Calculated properties

VWSi$_4$ (100) (No. 12), 15.7 Å slab
functional: optB86b-vdW
workfunction: 4.5 eV

MnBi2S4 (R-3m), sheet, 1 layer
functional: WC
magnetic moment per atom: 0.7 μB per atom

In8Ga2PNAs8 (C2)
functional: DFT (LDA)
mean atomic volume: 25 A^3/atom

NaGeSiN$_3$ (No. 8)
functional: DFT-PBE
electron band mass: 0.37 m0

yttrium trichloride (No. 12), 2D slab, 2-layer
functional: PBE+D3(BJ)
energy of cleavage: 0.2 J/m^2

Ga2AsP (Cm)
functional: MACE-MPA-0+D3(BJ) (machine-learned potential)
E$_f$: -0.4 eV per atom

HfZrCN (11$\bar{2}$0) (No. 160), 8.2 Å slab
functional: MACE-MPA-0 (machine-learned potential)
surface energy: 2.9 J/m^2

Ru$_2$IrNi$_2$Al$_5$ (110) (No. 99), 8.4 Å slab
functional: DFT-PBE
remark: doubtful: it includes the strain energy of another functional's geometry
surface energy: 1.9 J/m^2

In2PSb (R3m), (11-20) surface, 4.4 Å film
functional: DFT-PBEsol
electron affinity: 3.5 eV

B1 sodium bromide (110), 6.4 Å slab
functional: SCAN
electron affinity: 2.0 eV
expt.: NaBr (Fm-3m): electron affinity = 0.4 eV (experimental parameter quoted from the review by Poole et al.)

hexagonal GST147, Bi-for-Te substitution (site 3 of 4), 1 out of 21
functional: rev-vdW-DF2
a-axis length: 4.303 angstrom
unit cell dimension c: 23.44 angstrom
doped-site bond distance d$_{avg}$, averaged over the 6 nearest neighbours: 3.081 angstrom
volume change per atom: -0.457 %

MgSn$_2$O$_5$ (001) (No. 63), 15.3 Å slab
functional: DFT-PBEsol
electron affinity: 5.5 eV

Sr3As4 (Fdd2), (010) surface, 13.3 Å film
functional: HSE06@PBE
theoretical bandgap: 1.2 eV

CdZnO2 (Pmn21), neutral Cu interstitial, 32-atom cell
functional: DFT-PBEsol
theoretical largest E$_g$ near the Fermi energy: 0.227 eV
theoretical HOMO-LUMO gap: 0.000 eV

CaMg2Bi2 (P-3m1), (0001) surface, 15.2 Å film
functional: DFT-PBEsol
IP: 3.8 eV

Ag$_3$In (No. 187)
functional: DFT-PBE
a-axis length: 3.080 angstrom
unit cell dimension c: 9.487 angstrom

FeB-type TiSi (Pnma)
functional: PET-MAD-S 1.6 (machine-learned potential)
mean atomic volume: 15 A^3/atom

rock-salt HfN (Fm-3m), neutral Hf vacancy, 32-atom cell
functional: DFT-r2SCAN
electronic DOS in a window of about ±0.4 eV centered on the Fermi energy: 0.263 states/eV per atom

Hf$_2$Mo$_2$C$_3$ (No. 160), neutral vacancy on the Mo sublattice (6-fold site), vs. pure elements, 28 atoms/cell
functional: DFT-PBEsol
ΔE$_f$: 5.3 eV

NaLi$_3$H$_8$O$_4$Cl$_4$ (No. 12)
functional: DFT-r2SCAN
electron band mass: 0.46 m0

TaCoSb (F-43m)
functional: DFT-r2SCAN
remark: doubtful
electronic DOS in a window of about ±0.4 eV centered on the Fermi energy: 0.962 states/eV per atom

MgBe2As2 (P-3m1), neutral Be-on-Mg antisite, 45-atom cell, from the pure elements
functional: DFT-PBEsol
ΔE$_f$: 1.9 eV

orthorhombic zinc monoantimonide, Ge-for-Sb substitution, 1 out of 16
functional: DFT-PBEsol
substitution energy: 0.5 eV

Mg$_2$SSe (No. 160), neutral vacancy on the S sublattice (site 2 of 2), vs. pure elements, 32 atoms/cell
functional: DFT-r2SCAN
ΔE$_f$: 5.0 eV

Cs$_6$O$_2$ICl (11$\bar{2}$0) (No. 187), 8.1 Å slab
functional: DFT-PBE
IP: 2.6 eV

Be$_2$BrCl$_3$ (No. 8)
functional: PBE+D3(BJ)
electron band mass: 0.47 m0

Ca$_2$AsH (No. 123)
functional: r2SCAN+D4
theoretical largest E$_g$ near the Fermi energy: 0.228 eV
theoretical HOMO-LUMO gap: 0.035 eV

Ge4Si (C2/m), (100) surface, 17.2 Å film, hydrogen-capped
functional: DFT-PBEsol
theoretical bandgap: 0.6 eV
expt.: bulk Ge0.8Si0.2 (diamond, random alloy, Fd-3m): band gap = 0.85 eV (300 K)

rock-salt thallium monoiodide (001), 3.6 Å slab
functional: DFT-PBE
mean NN distance: 3.561 angstrom
vertical distance between the film's topmost and bottommost nuclei: 0.000 angstrom
shortest interatomic contact: 3.561 angstrom

3R-MoSSe (No. 160), 2D slab, 2-layer
functional: PET-MAD-S 1.6+D3(BJ) (machine-learned potential)
energy of cleavage: 0.5 J/m^2

karrooite (MgTi2O5) (Cmcm), (001) surface, 9.9 Å film
functional: DFT (LDA)
surface energy: 1.5 J/m^2

Re$_3$MoO$_{12}$ (No. 123), neutral vacancy on the O sublattice (site 4 of 4), vs. pure elements, 32 atoms/cell
functional: DFT-PBEsol
ΔE$_f$: 3.8 eV